Q: What does r2SCAN give for Sc2SeTe (space group R-3m)?
A: The modulus of rigidity (G) is 37 GPa and the elastic modulus is 95 GPa.

Task: estimate the r2SCAN result for MoSiTi (space group Pnma).
Answer: modulus of rigidity (G) 108 GPa and elastic modulus 274 GPa

Q: What does r2SCAN+rVV10 give for BaBiPt (space group P-6m2)?
A: The modulus of rigidity (G) is 20 GPa and the elastic modulus is 54 GPa.

Q: What does r2SCAN+rVV10 give for chalcopyrite TlCuS2 (space group I-42d)?
A: The modulus of rigidity (G) is 23 GPa and the elastic modulus is 61 GPa.

Task: estimate the r2SCAN result for Bi4Nd3Ni3 (space group I-43d).
Answer: modulus of rigidity (G) 30 GPa and elastic modulus 79 GPa

Task: estimate the r2SCAN+U result for Ge12MgNi7O32 (space group Cm).
Answer: modulus of rigidity (G) 79 GPa and elastic modulus 205 GPa

Q: What does r2SCAN give for Hf3N5Sc2 (space group C2/m)?
A: The modulus of rigidity (G) is 188 GPa and the elastic modulus is 452 GPa.

Task: estimate the r2SCAN+U result for Ba2CoF6 (space group I4/mmm).
Answer: modulus of rigidity (G) 30 GPa and elastic modulus 79 GPa

Q: What does r2SCAN give for VNi6Ge (space group P4/mmm)?
A: The modulus of rigidity (G) is 99 GPa and the elastic modulus is 260 GPa.

Task: estimate the r2SCAN result for Co4Ge6Mn (space group P-3m1).
Answer: modulus of rigidity (G) 26 GPa and elastic modulus 72 GPa

Task: estimate the r2SCAN result for GaMnSi (space group P4/nmm).
Answer: modulus of rigidity (G) 81 GPa and elastic modulus 198 GPa

Q: What does r2SCAN give for CuGd2RbS4 (space group Cmcm)?
A: The modulus of rigidity (G) is 33 GPa and the elastic modulus is 82 GPa.

Q: What does PBEsol give for SbTeSe4 (space group P2/m)?
A: The modulus of rigidity (G) is 13 GPa and the elastic modulus is 34 GPa.

Task: estimate the r2SCAN+rVV10 result for HfN8Ti7 (space group Fm-3m).
Answer: modulus of rigidity (G) 198 GPa and elastic modulus 485 GPa

Q: What does r2SCAN+rVV10 give for Bi2Ca3Se6 (space group R-3m)?
A: The modulus of rigidity (G) is 26 GPa and the elastic modulus is 63 GPa.

Q: What does r2SCAN give for chalcopyrite AgGaSe2 (space group I-42d)?
A: The modulus of rigidity (G) is 17 GPa and the elastic modulus is 47 GPa.

Q: What does r2SCAN give for LuYO3 (space group Pnma)?
A: The modulus of rigidity (G) is 73 GPa and the elastic modulus is 190 GPa.

Task: estimate the r2SCAN+rVV10 result for boron subarsenide (space group R-3m).
Answer: modulus of rigidity (G) 184 GPa and elastic modulus 419 GPa

Q: What does r2SCAN give for Au2NaY (space group Fm-3m) (without spin polarization)?
A: The modulus of rigidity (G) is 20.4 GPa and the elastic modulus is 55.9 GPa.

Task: estimate the r2SCAN result for Ge2NiZr2 (space group C2/m).
Answer: modulus of rigidity (G) 83 GPa and elastic modulus 210 GPa

Q: What does r2SCAN+rVV10 give for MgSeTeZn (space group R3m)?
A: The modulus of rigidity (G) is 20 GPa and the elastic modulus is 53 GPa.

Q: What does r2SCAN give for Hf7N8 (space group P-1)?
A: The modulus of rigidity (G) is 170 GPa and the elastic modulus is 415 GPa.

Task: estimate the r2SCAN result for Ga3MoRu4 (space group I4/mmm).
Answer: modulus of rigidity (G) 107 GPa and elastic modulus 280 GPa

Q: What does r2SCAN give for HfPTi (space group Pnma)?
A: The modulus of rigidity (G) is 101 GPa and the elastic modulus is 252 GPa.

Task: estimate the r2SCAN+rVV10 result for CuGaHg2S4 (space group I-42m).
Answer: modulus of rigidity (G) 20 GPa and elastic modulus 56 GPa

Q: What does r2SCAN+rVV10 give for MnNi4 (space group I4/m)?
A: The modulus of rigidity (G) is 94 GPa and the elastic modulus is 243 GPa.
Measurements on MnNi4 (alloy, Fm-3m) find a Young's modulus of 191 GPa (nanoindentation).

Q: What does r2SCAN give for Pd4GaSi (space group Pnma)?
A: The modulus of rigidity (G) is 44 GPa and the elastic modulus is 121 GPa.

Task: estimate the r2SCAN result for Hg15Cd16WO16Se16 (space group P1).
Answer: modulus of rigidity (G) 13 GPa and elastic modulus 36 GPa

Task: estimate the r2SCAN+D4 result for Sb2Te2S (space group R-3m).
Answer: modulus of rigidity (G) 18 GPa and elastic modulus 45 GPa

Task: estimate the r2SCAN+rVV10 result for CsUBr6 (space group R-3).
Answer: modulus of rigidity (G) 7 GPa and elastic modulus 19 GPa

Q: What does r2SCAN give for Pt2SiY (space group Pnma)?
A: The modulus of rigidity (G) is 55 GPa and the elastic modulus is 147 GPa.

Q: What does r2SCAN give for CrNi3Te4 (space group P-43m)?
A: The modulus of rigidity (G) is 21 GPa and the elastic modulus is 54 GPa.